Q: What does PET-MAD-S 1.6 (machine-learned potential) give for PdAu (space group R-3m, #166)?
A: The volume is 16.3 Å3/atom.

Q: What does DFT (LDA) give for molybdenum trisulfide (space group P63, #173)?
A: The volume is 19.5 Å3/atom.

In the lab, unstrained GeS2 (I-42d) shows a volume of 22.88 Å³/atom (diffraction).
Q: What does hybrid DFT (HSE06) give for germanium disulfide (space group I-42d, #122) (+1.5% biaxial strain in the (001) plane)?
A: The volume is 25.0 Å3/atom.

Q: What does DFT (PBEsol) give for AuPt2 (space group C2/m, #12)?
A: The volume is 15.7 Å3/atom.